At the DFT-PBE level, O8 Ti1 V2 W1 (C2/m, monoclinic) (uniaxially strained by +4.5% along [100]) shows a lattice constant a of 9.792 Å, a lattice constant b of 5.826 Å, a lattice constant c of 4.554 Å, a density of 5.902 g/cm³, a mean distance to the nearest neighbour of 1.959 Å and a shortest distance from V to its first shell of neighbours of 1.953 Å. According to revTPSS, Mg2PdZn (P4/mmm) (+1% uniaxial strain along [001]) (remark: doubtful) has a mean Fermi velocity of 9.380 10⁵ m/s. At the DFT-PBEsol level, wurtzite GaN (P63mc) (-0.5% biaxial strain in the (0001) plane) shows a lowest optical phonon at the zone centre (negative if imaginary) of 136.7 cm⁻¹, a mean electronic relative permittivity of 5.810 and a long-wavelength refractive index (mean over directions) of 2.410. Measurements on unstrained GaN (P63mc) find an electronic permittivity of 5.35 and a refractive index of 2.6 (at 400 nm). According to DFT-PBE, La12Ni6Pb (Im-3) has a magnetic moment of 0.00 μB per atom. At the SevenNet-0 (machine-learned potential) level, ordered LiTa0.5Nb0.5O3 (R-3, rhombohedral) (uniaxially strained by -2.4% along [0001]) shows a volume of 10.9 Å³ per atom. According to PET-MAD-S 1.6 (machine-learned potential), YGaN2 (R-3m) has a bulk modulus of 184 GPa. According to DFT-PBE, Ba2 La1 O6 Ru1 (P-1, triclinic) (under 5 GPa pressure) has a largest spin moment on one atom of 1.982 μB and an enthalpy relative to the R-3 structure of -0.040 meV/atom. As measured, Ba2 La1 O6 Ru1 (P-1) at ambient pressure has an ordered moment of 1.96 μB (powder, for Ru, neutron diffraction). According to DFT (r2SCAN), Ge1 O8 Si2 Zr1 (P2/m, monoclinic) has a calculated band gap of 1.97 eV. According to DFT (r2SCAN), YPt3B (Pm-3m) has a volume of 16.1 Å³ per atom. According to DFT-PBE, As1 B2 Sb1 (P-4m2, tetragonal) (in the unit cell of B2SbP) has a shear modulus (Hill average) of 113.3 GPa, a Young's modulus (Hill average) of 273.3 GPa, an elastic constant C11 of 325.1 GPa, an elastic constant C12 of 42.97 GPa and an elastic constant C13 of 96.02 GPa. At the HSEsol level, Al1 B1 N2 (P-6m2, hexagonal) shows a calculated smallest direct gap of 3.642 eV. According to DFT-PBEsol, ordered TiGa0.5Al0.5 (Cmmm, orthorhombic) has a lowest optical phonon at the zone centre (negative if imaginary) of 125.6 cm⁻¹.